alpha-Ti (P63/mmc) (-1% uniaxial strain along [11-20]) was studied in DFT-HSE06, where its computed band gap equals 0.0 eV. Measurements on unstrained Ti (P63/mmc) find a band gap of 0 eV (a metal, no gap).
Within GW (G0W0 from r2SCAN), Pb3ZnSe2Te2 (R3m) is found to have a computed band gap of 0.5 eV.
InGa3PSb3 (Pmm2) (same cell size and shape as InAl3PSb3) was studied in WC, where its computed band gap equals 0.0 eV.
Within HSEsol+SOC, the Mg-Cu compound Mg3Cu2 (P-3m1) (same cell size and shape as Mg3Zn2) is found to have a computed band gap of 0.0 eV.
Within DFT-HSE06, RbNaCd2P2 (P4mm) (on the lattice of RbNaMg2P2) is found to have a computed band gap of 0.9 eV.
rutile germanium dioxide (+2% strain applied along the [001] axis) was studied in SG4, where its computed band gap equals 1.4 eV. In experiments on unstrained GeO2 (rutile, P42/mnm), the band gap is 4.6 eV (single crystal, spectroscopic ellipsometry).
KAsTe2 (R3m) was studied in DFT-HSE06, where its computed band gap equals 1.1 eV.
cadmium manganese iodide (Cd2MnI6) (P-31m) was studied in MS2, where its computed band gap equals 2.0 eV.
Within vdW-DF3-opt1, cesium mercury lead chloride (Cs2HgPbCl6) (Fm-3m) is found to have a computed band gap of 1.1 eV.
Within DFT-HSE06, zinc hafnium oxide (ZnHfO3) (R-3) is found to have a computed band gap of 5.7 eV.
Within DFT-PBEsol, Mg2Si2P3Bi (C2) is found to have a computed band gap of 0.7 eV.
Within DFT-HSE06, RbAg2RhF6 (R-3) (+1.6% biaxial strain in the (11-20) plane) is found to have a computed band gap of 3.6 eV.
cesium lithium telluride (CsLiTe) (P4/nmm) was studied in GW (G0W0 from PBE), where its computed band gap equals 3.5 eV.
Within N12-SX, the In-Zr-Ti compound InZr2Ti (P4/mmm) is found to have a computed band gap of 0.0 eV.
cubic Pt3Al (-2.4% (001) biaxial strain) was studied in DFT-r2SCAN, where its computed band gap equals 0.0 eV.
the W-Al compound WAl (P63/mmc) was studied in SCAN, where its computed band gap equals 0.0 eV.
Within rVV10, ZrSSe (P-3m1) is found to have a computed band gap of 0.6 eV. When it is measured, the band gap is 1.46 eV (single crystal, n-type, approximate).
Within DFT-HSE06, potassium rubidium bismuth fluoride (K2RbBiF6) (R3) (+3% (11-20) biaxial strain) is found to have a computed band gap of 6.3 eV.
Within DFT-HSE06, potassium gallium hydride (KGaH2) (Cmcm) is found to have a computed band gap of 1.9 eV.
Within DFT-r2SCAN, the Nb-Pt-Cu compound NbPt2Cu (Pmmm) (same cell size and shape as WPt2Cu) is found to have a computed band gap of 0.0 eV.
Ag2Au2TeSe (Cmm2) was studied in LDA (VWN) (remark: doubtful: the gap is so narrow that the bands may be crossed or inverted), where its computed band gap equals 0.0 eV.
lanthanum lutetium oxide (La3LuO6) (P3m1) (+3.6% strain applied along the [0001] axis) was studied in SCAN+rVV10, where its computed band gap equals 4.2 eV.
Zr2InN MAX phase (+1% (11-20) biaxial strain) was studied in r2SCAN+SOC, where its computed band gap equals 0.0 eV.
Within HSEsol, GaIn4As3P2 (R3m) is found to have a computed band gap of 0.6 eV.
Within HSEsol, TaSi2C3 (P3m1) (+1% strain applied along the [0001] axis) is found to have a computed band gap of 0.0 eV.
Within DFT-HSE06, Al3BP4 (R3m) is found to have a computed band gap of 1.9 eV.
Within HISS, Pb4Ge3Si3 (Imm2) (same cell size and shape as Sn4Ge3Si3) is found to have a computed band gap of 0.0 eV.
Within DFT-r2SCAN, the Zr-V-Mn compound Zr2VMn (R-3m) is found to have a computed band gap of 0.0 eV.
Within DFT-PBEsol, calcium lead tungsten oxide (Ca2PbWO6) (C2/m) is found to have a computed band gap of 1.6 eV.
Within DFT-r2SCAN, ZnO (F-43m) (+2.4% uniaxial strain along [001], other dimensions held) is found to have a computed band gap of 1.1 eV. Experiment gives unstrained ZnO (zinc blende, F-43m) a band gap of 3.27 eV.
Within HISS, Sr2Au (I4/mcm) is found to have a computed band gap of 0.0 eV.
Within BLYP, cobalt lead germanide (Co2PbGe2) (P-3m1) is found to have a computed band gap of 0.0 eV.